Simulation summary

crystal; symmetry; system; theory; bulk elastic modulus [GPa]; lab value
VB2; P6_3/mmc; -; GGA-PBE; 264; VB2 (P6/mmm): bulk modulus = 286 GPa
VS; P63/mmc; -; GGA-PBE; 167; -
GdTaB4; P6/mmm; -; r2SCAN meta-GGA; 228; -
MnB2; P6/mmm; no spin; r2SCAN meta-GGA; 291; MnB2 (P6/mmm): bulk modulus = 169.9 GPa (powder, X-ray diffraction in a diamond anvil cell)
GdZnAl; P6_3mc; -; r2SCAN meta-GGA; 73; -
Ba2LaTaO6; C2/m; -; r2SCAN meta-GGA; 132; -
NiAs-type MgS; -; -; r2SCAN meta-GGA; 74; MgS (Fm-3m): bulk modulus = 78.9 GPa (powder, high-pressure equation of state)
LaHgGa; P6_3mc; -; r2SCAN meta-GGA; 67; -
RbLi2YF6; Pmc21; -; r2SCAN meta-GGA; 15; -
FeNbO4; P2/c; -; r²SCAN+U; 182; -
Na2ZnH4; Cmcm; -; r2SCAN meta-GGA; 25; -
SrCaGa4; P-6m2; -; r2SCAN meta-GGA; 41; -
ScS; P63/mmc; -; GGA-PBE; 98; -
ThRhSn; P-62m; -; r2SCAN meta-GGA; 129; -
ScAu4Sn4; P3m1; -; r2SCAN meta-GGA; 84; -
SrPtB; P2_13; -; r2SCAN meta-GGA; 104; -